rhombohedral CrBr₃ (space group R3̄, rhombohedral) / DFT (LDA) / largest spin moment on one atom: 3.173 μB [experiment: ordered moment = 2.74 μB (rhombohedral layered, for Cr, 6 K, neutron powder diffraction)]
HfTiN2 (space group Pmmn) / DFT (LDA) / density of states within about 0.2 eV of the Fermi level: 0.336 states/eV per atom
ReTe2 (space group Pa-3), (110) surface, 6.9 Å film / DFT-PBEsol / mean distance to the nearest neighbour: 2.593 Å / distance between the film's outermost nuclei: 6.617 Å / shortest distance between two atoms: 2.531 Å
orthorhombic InGaAlP₃(0 1 0) surface (space group Imm2, orthorhombic), 4.0 Å film / PET-OMat-S (machine-learned potential) / surface energy: 0.57 J/m²
orthorhombic LiAuS (space group Fddd, orthorhombic), Cd substitutional on Li (Cd_Li), 1 in 8 / r²SCAN+D4 / substitution energy: 2.81 eV
tetragonal HfO₂ (space group P4₂/nmc, tetragonal), under +3% of biaxial strain in the (001) plane / PBE0@PBE / computed widest gap near the Fermi level: 6.700 eV / computed gap between filled and empty levels: 6.700 eV [experiment: unstrained HfO2 (phase not stated): band gap = 5.8 eV (approximate)]
W2Se3Te (space group C2/m) / rev-vdW-DF2 / energy of formation: -0.41 eV per atom
hexagonal CaZn₂Pd₃ (space group P6/mmm, hexagonal) / PET-OMat-S (machine-learned potential) / elastic constant C44: 44.13 GPa / highest zone-centre vibration of the computed cell: 246.6 cm⁻¹ / Poisson's ratio (Hill average): 0.302 / longitudinal speed of sound in a polycrystal: 4.516 km/s / transverse speed of sound in a polycrystal: 2.407 km/s / elastic Debye temperature: 304.1 K
In3GaP4 (space group Cm) / DFT-r2SCAN / mean electron mass: 0.11 electron masses
monoclinic ordered In₀.₄Ga₀.₆As₀.₈Sb₀.₂(0 1 0) surface (space group Cm, monoclinic), 8.4 Å film / PET-OMat-S (machine-learned potential) / surface energy: 0.45 J/m²
orthorhombic CaPbSnHfO₆ (space group Pmm2, orthorhombic) / MACE-MPA-0 (machine-learned potential) / energy of formation: -2.49 eV per atom
BaRuNiAs2 (space group I-4m2), neutral Ru vacancy, 25-atom cell / DFT-r2SCAN / density of states within about 0.4 eV of the Fermi level: 0.653 states/eV per atom
AlSb (space group F-43m) / DFT-r2SCAN / lattice constant a: 6.183 Å / density: 4.179 g/cm³ / mean distance to the nearest neighbour: 2.678 Å / shortest distance between two atoms: 2.678 Å [experiment: a = 6.138 Å (zincblende, 300 K), density = 4.26 g/cm³ (cubic, 298 K)]
HfZr2TiS8 (space group C222) / WC / volume: 21.9 Å³ per atom
orthorhombic SrCu₂Sb₂ (space group Cmme, orthorhombic), Ag substitutional on Cu (Ag_Cu) (5-fold site), 1 in 12 / vdW-DF-C09 / density of states within about 0.4 eV of the Fermi level: 0.275 states/eV per atom
trigonal ordered MoSSe₀.₅Te₀.₅ (space group P3m1, trigonal), P substitutional on Te (P_Te), 1 in 4 / DFT-HSE06 (remark: doubtful) / net spin moment of the cell: 0.500 μB / largest spin moment on one atom: 0.061 μB
CuAuSn, film with its surfaces parallel to the (001) planes, about 13 Å thick / AM05 / density of states within about 0.2 eV of the Fermi level: 0.344 states/eV per atom
CdI2-type HfS₂, neutral native Hf interstitial (Hfᵢ), 27-atom cell, Hf-rich / DFT (LDA) (remark: doubtful: it includes the strain energy of another functional's geometry) / defect formation energy: -1.96 eV
orthorhombic Ru₂PtNi (space group Pmmm, orthorhombic) / MACE-MPA-0 (machine-learned potential) / energy of formation: 0.12 eV per atom
trigonal Ga₂AlN₃ (space group P3m1, trigonal), neutral vacant Al site (Va_Al) (site 1 of 2), 36-atom cell / DFT-PBE (remark: doubtful) / net spin moment of the cell: 2.991 μB
rhombohedral ordered Mg₀.₅Zn₀.₅SiO₃ (space group R3, rhombohedral) / rigid-ion Morse (force field) / bulk modulus: 194 GPa
tetragonal ordered Mg₀.₅Zn₀.₅F₂(1 0 0) surface (space group P4̄2₁m, tetragonal), 9.5 Å film / PBEsol+D3(BJ) / ionization potential: 8.91 eV
rhombohedral ordered PbS₀.₅Se₀.₅(112̄0) surface (space group R3̄m, rhombohedral), 6.5 Å film / DFT-PBEsol (remark: doubtful: it includes the strain energy of another functional's geometry) / surface energy: 0.71 J/m²
tetragonal Co₂ZrSi₂(1 0 0) surface (space group I4/mmm, tetragonal), 5.6 Å film / DFT (LDA) (remark: doubtful: it includes the strain energy of another functional's geometry) / surface energy: 2.97 J/m²